First-principles data

compound	space group	case	theory	remark	result	experiment
tetragonal Sr₂Ti₂As₂OF₂	No. 139	-	DFT-PBEsol	-	D(E) averaged from about 0.2 eV below to about 0.2 eV above EF 0.412 states/eV per atom	-
cubic Ba₂OsGaO₆	No. 225	-	DFT-PBEsol	not the ground state	bulk modulus B0 170 GPa	-
Co	Fm-3m	-	DFT-PBEsol	-	bulk modulus B0 246 GPa	bulk modulus = 182 GPa (300 K)
rhombohedral sodium niobate	No. 161	under uniaxial strain of +1.5% in the [0001] direction	vdW-DF2	-	mean atomic volume 12.9 A^3/atom	unstrained NaNbO3 (R3c): volume = 11.93 Å³/atom (84 K, diffraction)
orthorhombic CaAl₂HfO₆	No. 44	at 4 gigapascals	WC	-	computed E_gap 4.10 eV	-
tetragonal Pt₂Ni₂GeSi₃	No. 99	(001) in-plane biaxial strain of -1%	DFT-PBE	-	out-of-plane strain normal to (001) 0.787 %	-
orthorhombic TlNbS₃	No. 62	-	LAK	doubtful: it includes the strain energy of another functional's geometry	enthalpy of formation -0.96 eV atom⁻¹	-
hexagonal TaNbN₂	No. 174	-1.5% equibiaxial strain in (0001), other strain components zero	DFT-PBEsol	-	strain-induced change in total energy 12.60 meV per atom; average in-plane normal stress (+ tensile, − compressive) -11.98 GPa	-
monoclinic HfTi₅N₆	No. 12	(010) in-plane biaxial strain of +1.6%	DFT (LDA)	-	lattice constant a 10.08 Å; b-axis length 2.970 Å; lattice parameter c 8.602 Å; density 7.158 g/cm3; mean NN distance 2.099 Å; min. Hf–1NN distance 2.167 Å	-
HfZrTiSe₆	-	sheet, ε_biax = +0.75% in plane	DFT-PBEsol	-	electron affinity (EA) 5.28 eV	-
trigonal In₃AlN₂P₂	No. 156	-	DFT-PBEsol	-	density 5.137 g/cm3; mean NN distance 2.203 Å; lattice constant a 3.730 Å; lattice parameter c 12.38 Å; mean distance between the In site and its first-shell neighbors 2.335 Å	-
WMoS4	-	sheet, -1.5% biaxial strain in its plane	GFN1-xTB (tight binding)	-	computed E_gap 1.98 eV	-